Calculated properties

Formula & Symmetry & Method & G [GPa] & Young's modulus E [GPa] & experimental value \\
\hline
baddeleyite-type HfO$_2$ & - & r²SCAN+U & 103 & 265 & shear modulus 109.2 GPa (powder, sonic resonance at room temperature), Young's modulus 240 GPa (monoclinic, 298 K) \\
Ti$_3$Ga$_2$N & P4$_1$32, No. 213 & DFT-r2SCAN & 109 & 269 & - \\
In3O4 & Fd-3m & DFT-r2SCAN & 36 & 100 & - \\
Fe$_6$Ga$_2$Al & P$\bar{3}$m1, No. 164 & DFT-r2SCAN & 44 & 121 & - \\
Y$_2$ZrO$_5$ & Pnma, No. 62 & r²SCAN+rVV10 & 107 & 272 & - \\
Lu$_2$WO$_6$ & P4$_2$/mnm, No. 136 & DFT-r2SCAN & 83 & 216 & - \\
SrSn$_3$Se$_4$ & Pm, No. 6 & r²SCAN+rVV10 & 20 & 49 & - \\
Y$_4$SbTe$_3$ & Pm$\bar{3}$m, No. 221 & r²SCAN+rVV10 & 33 & 86 & - \\
TlNbO4 & P2/c & DFT-r2SCAN & 49 & 132 & - \\
InCrF$_6$ & R$\bar{3}$, No. 148 & r²SCAN+U & 32 & 70 & - \\
AgGe$_2$Te$_3$ & Immm, No. 71 & r²SCAN+rVV10 & 27 & 71 & - \\
Cu$_3$SeBr$_2$ & Imm2, No. 44 & DFT-r2SCAN & 15 & 40 & - \\
V3GaN & Cmcm & DFT-PBEsol & 91 & 238 & - \\
FePO$_4$-II & - & r²SCAN+U & 73 & 180 & - \\
ordered SiSe$_{0.25}$S$_{0.75}$ & P$\bar{1}$, No. 2 & r²SCAN+rVV10 & 25 & 58 & - \\
Ba$_7$TiN$_6$ & Pbcn, No. 60 & DFT-r2SCAN & 23 & 61 & - \\